Ta3W2Ti (P4/mmm) | EAM (force field) | mean atomic volume 17.1 Å^3/atom
AlO (I4/mmm) | OFR2 | mean atomic volume 12.8 Å^3/atom
HfAu2Al (Fm-3m) | N12 | mean atomic volume 17.6 Å^3/atom
RbInSe (Cmcm), [010] axis strained uniaxially by +2% | MACE-MPA-0 (machine-learned potential) | mean atomic volume 35.8 Å^3/atom
V2AlC MAX phase (P63/mmc) | optPBE-vdW | mean atomic volume 12.1 Å^3/atom
MoN (P6_3/mmc), +2.4% (11-20) biaxial strain | LDA | mean atomic volume 9.9 Å^3/atom [measured: unstrained MoN (P63mc): volume 10.01 Å³/atom (diffraction)]
GaGe2Sb (I-42d), pressurized to 1.5 GPa | MACE-MPA-0 (machine-learned potential) | mean atomic volume 25.9 Å^3/atom
MgP (P-6m2) | PET-MAD-S 1.6 (machine-learned potential) | mean atomic volume 18.9 Å^3/atom
AuGaSeS (C2) | r2SCAN+D3(BJ) | mean atomic volume 24.5 Å^3/atom
Zr3ScAg4 (I4mm) | r2SCAN | mean atomic volume 20.0 Å^3/atom
VMoIrRh (Pmmm) | PBEsol | mean atomic volume 13.9 Å^3/atom
ScRuNiIn (F-43m) | optPBE-vdW | mean atomic volume 16.3 Å^3/atom